Calculated properties

A15 Mo3Ga (Pm-3n) was studied in PBE0, where its lattice parameter along the a axis equals 4.916 Å. In experiments on Mo3Ga (Pm-3n), a = 4.943 Å (β-W type).
Within PBE0, MoPt2-type VPt2 is found to have a lattice parameter along the a axis of 2.738 Å, a unit-cell parameter b of 3.851 Å and a unit-cell parameter c of 8.351 Å. Experiment gives it a = 2.73, b = 3.8, c = 8.323 Å (diffraction, on the paper's own axes).
Cu2 Rb2 S4 Ti1 (P42/mcm) was studied in optB86b-vdW, where its lattice parameter along the a axis equals 5.569 Å and its unit-cell parameter c equals 13.137 Å. In the lab, Cu2 Rb2 S4 Ti1 (P42/mcm) shows a = 5.605, c = 13.154 Å (153 K, diffraction).
Within r2SCAN-L, Ge1 K4 P4 S12 (C2/c) is found to have a calculated smallest valence-to-conduction band separation at the same k-point of 2.33 eV.
PrAlO3 (praseodymium aluminate) (R-3c) was studied in DFT-r2SCAN, where its formation energy per atom equals -3.6 eV per atom.
Within r2SCAN+rVV10, LiH (lithium hydride) (Fm-3m) is found to have a TO phonon frequency at Γ of 614 cm-1. Measurements on LiH (Fm-3m) find a zone-centre TO phonon of 588 cm⁻¹ (natural Li, infrared transmission).
orthorhombic lanthanum rhodate was studied in revTPSS, where its mean atomic volume equals 12 Å^3/atom. As measured, it has a volume of 12.43 Å³/atom (294 K, diffraction).
Within r2SCAN+D3, alpha-bismuth is found to have a C33 of 32.7 GPa, a C44 of 15.8 GPa and a C66 of 27.4 GPa. In experiments on Bi (R-3m), the C33 is 38.2 GPa (single crystal, 298 K, adiabatic), the C44 is 10.8 GPa (single crystal) and the C66 is 19.4 GPa (single crystal, 301 K).
Within vdW-DF3-opt2, rutile germanium dioxide is found to have a calculated smallest valence-to-conduction band separation at the same k-point of 1.46 eV. Experiment gives GeO2 (P42/mnm) a band gap of 4.68 eV (rutile, 10 K, optical absorption).
Within PBE0, BaEr2ZnO5 (Pnma) (remark: of the electrons alone, at long wavelengths) is found to have a refractive index n of 1.99 and a birefringence of 0.0150.
Within r2SCAN+rVV10, iridarsenite (iridium diarsenide) is found to have a cohesive energy per atom of 5.13 eV per atom.
Within DFT-HSE06, NaTl-type LiIn is found to have a mean atomic volume of 20 Å^3/atom. Experimentally, it has a volume of 19.53 Å³/atom (diffraction).